{"formula": "AuGa2", "sg": "Fm-3m, cubic", "xc": "DFT-PBEsol", "mean density of states in a window of roughly ±0.2 eV centred on EF [states/eV per atom]": 0.307, "⟨vF⟩ [10⁵ m/s]": 11.19, "VRH shear modulus G [GPa]": 19.03, "Hill Young's modulus EH [GPa]": 53.21, "C11 [GPa]": 102.7, "C12 [GPa]": 79.48}
{"formula": "Ge2SiC", "sg": "P-4m2, tetragonal", "case": "uniaxial strain ε = -3% along [001]", "xc": "PBE+D3", "mean density of states in a window of roughly ±0.2 eV centred on EF [states/eV per atom]": 0.041, "strain energy Es [meV atom⁻¹]": 7.760, "uniaxial stress σ (positive in tension) [GPa]": -4.871}
{"formula": "AlB2-type HfB2", "sg": "P6/mmm, hexagonal", "xc": "DFT-PBE", "mean density of states in a window of roughly ±0.2 eV centred on EF [states/eV per atom]": 0.102}
{"formula": "CaCu5", "sg": "P6/mmm, hexagonal", "case": "fixed CaPd5 cell", "xc": "DFT-r2SCAN", "mean density of states in a window of roughly ±0.2 eV centred on EF [states/eV per atom]": 0.400, "direction-averaged ωp [eV]": 6.324, "Drude ħω_p (ab-plane component) [eV]": 5.288, "c-axis Drude plasma frequency [eV]": 8.003, "ρ0λ averaged over transport directions [10⁻¹⁶ Ω m²]": 10.68, "(ρλ)_ab [10⁻¹⁶ Ω m²]": 13.99}
{"formula": "rocksalt LaS", "sg": "Fm-3m, cubic", "case": "biaxially strained by -2% in the (001) plane", "xc": "WC", "mean density of states in a window of roughly ±0.2 eV centred on EF [states/eV per atom]": 0.532, "⟨vF⟩ [10⁵ m/s]": 7.274}
{"formula": "hcp Mg", "sg": "P63/mmc", "xc": "vdW-DF2", "mean density of states in a window of roughly ±0.2 eV centred on EF [states/eV per atom]": 0.389, "⟨vF⟩ [10⁵ m/s]": 10.35}
{"formula": "ScAg2", "sg": "I4/mmm, tetragonal", "xc": "optB86b-vdW", "mean density of states in a window of roughly ±0.2 eV centred on EF [states/eV per atom]": 0.404, "⟨vF⟩ [10⁵ m/s]": 5.114}
{"formula": "RuRhAgCu", "sg": "F-43m", "case": "on the lattice of RuRhAgAl", "xc": "DFT-r2SCAN", "mean density of states in a window of roughly ±0.2 eV centred on EF [states/eV per atom]": 0.816, "⟨vF⟩ [10⁵ m/s]": 3.701, "degree of spin polarisation around EF [%]": -52.05, "max. atomic spin moment ms [μB]": 1.955}
{"formula": "half-Heusler MgPdSb", "sg": "F-43m, cubic", "xc": "WC", "mean density of states in a window of roughly ±0.2 eV centred on EF [states/eV per atom]": 0.409, "⟨vF⟩ [10⁵ m/s]": 8.195}
{"formula": "VMoC", "sg": "R3m, rhombohedral", "xc": "DFT-PBEsol", "mean density of states in a window of roughly ±0.2 eV centred on EF [states/eV per atom]": 0.786, "⟨vF⟩ [10⁵ m/s]": 3.581, "C11 [GPa]": 450.7, "C12 [GPa]": 138.5, "C13 [GPa]": 165.7, "C33 [GPa]": 446.0}
{"formula": "Li2RhAl", "sg": "F-43m, cubic", "case": "fixed Li2AgAl cell", "xc": "rSCAN", "mean density of states in a window of roughly ±0.2 eV centred on EF [states/eV per atom]": 0.360, "⟨vF⟩ [10⁵ m/s]": 7.372}
{"formula": "beta-MgPd3", "sg": "Pm-3m", "xc": "DFT-PBE", "mean density of states in a window of roughly ±0.2 eV centred on EF [states/eV per atom]": 0.976, "⟨vF⟩ [10⁵ m/s]": 3.050}
{"formula": "RhO2", "sg": "P42/mnm", "xc": "DFT-r2SCAN", "mean density of states in a window of roughly ±0.2 eV centred on EF [states/eV per atom]": 0.613, "direction-averaged ωp [eV]": 3.699, "Drude ħω_p (ab-plane component) [eV]": 3.879, "c-axis Drude plasma frequency [eV]": 3.308, "ρ0λ averaged over transport directions [10⁻¹⁶ Ω m²]": 11.09, "(ρλ)_ab [10⁻¹⁶ Ω m²]": 10.60}
{"formula": "RuPtAgGa", "sg": "F-43m", "xc": "DFT-PBE", "mean density of states in a window of roughly ±0.2 eV centred on EF [states/eV per atom]": 0.920, "⟨vF⟩ [10⁵ m/s]": 3.403}
{"formula": "Zr2NbCN2", "sg": "I4mm, tetragonal", "xc": "AM05", "mean density of states in a window of roughly ±0.2 eV centred on EF [states/eV per atom]": 0.300}
{"formula": "Ni3S2", "sg": "R32", "xc": "DFT (LDA)", "mean density of states in a window of roughly ±0.2 eV centred on EF [states/eV per atom]": 0.379}
{"formula": "Li", "sg": "Im-3m", "case": "-4.5% biaxial strain in the (001) plane, other dimensions held", "experimental value": "unstrained Li (Im-3m): plasma energy 6.4 eV (Drude fit to optical data)", "xc": "DFT-PBEsol", "mean density of states in a window of roughly ±0.2 eV centred on EF [states/eV per atom]": 0.473, "⟨vF⟩ [10⁵ m/s]": 8.260, "direction-averaged ωp [eV]": 6.920, "Drude ħω_p (ab-plane component) [eV]": 6.938, "c-axis Drude plasma frequency [eV]": 6.885, "ρ0λ averaged over transport directions [10⁻¹⁶ Ω m²]": 8.846}
{"formula": "W2RuCu", "sg": "I4/mmm, tetragonal", "xc": "revPBE", "mean density of states in a window of roughly ±0.2 eV centred on EF [states/eV per atom]": 0.817, "⟨vF⟩ [10⁵ m/s]": 3.401}
{"formula": "B2 RuAl", "sg": "Pm-3m", "xc": "AM05", "mean density of states in a window of roughly ±0.2 eV centred on EF [states/eV per atom]": 0.778, "⟨vF⟩ [10⁵ m/s]": 5.668}
{"formula": "HfWN2", "sg": "P-6m2, hexagonal", "xc": "DFT (LDA)", "mean density of states in a window of roughly ±0.2 eV centred on EF [states/eV per atom]": 0.188, "⟨vF⟩ [10⁵ m/s]": 2.848}
{"formula": "rocksalt HfC", "sg": "Fm-3m, cubic", "experimental value": "shear modulus 195 GPa (B1 NaCl, 298 K), Young's modulus 424 GPa (rock salt), C11 500 GPa (B1 NaCl, 298 K), C12 114 GPa (B1 NaCl, 298 K), C44 180 GPa", "xc": "DFT-PBE", "mean density of states in a window of roughly ±0.2 eV centred on EF [states/eV per atom]": 0.141, "VRH shear modulus G [GPa]": 183.7, "Hill Young's modulus EH [GPa]": 439.4, "C11 [GPa]": 515.0, "C12 [GPa]": 103.5, "C44 [GPa]": 170.4}
{"formula": "TiTaGe2", "sg": "Pmmm, orthorhombic", "xc": "DFT-PBE", "mean density of states in a window of roughly ±0.2 eV centred on EF [states/eV per atom]": 0.742, "⟨vF⟩ [10⁵ m/s]": 3.844}
{"formula": "famatinite Cu3SbS4", "xc": "DFT-r2SCAN", "mean density of states in a window of roughly ±0.2 eV centred on EF [states/eV per atom]": 0.139}
{"formula": "bcc Rb", "experimental value": "C11 2.96 GPa (bcc), C12 2.44 GPa (bcc), C44 1.71 GPa (cubic, single crystal, 170 K), plasma energy 3.65 eV (from optical plasma edge, core polarisation neglected)", "xc": "DFT-PBEsol", "mean density of states in a window of roughly ±0.2 eV centred on EF [states/eV per atom]": 0.892, "⟨vF⟩ [10⁵ m/s]": 7.289, "C11 [GPa]": 3.19, "C12 [GPa]": 2.87, "C44 [GPa]": 2.24, "direction-averaged ωp [eV]": 3.814}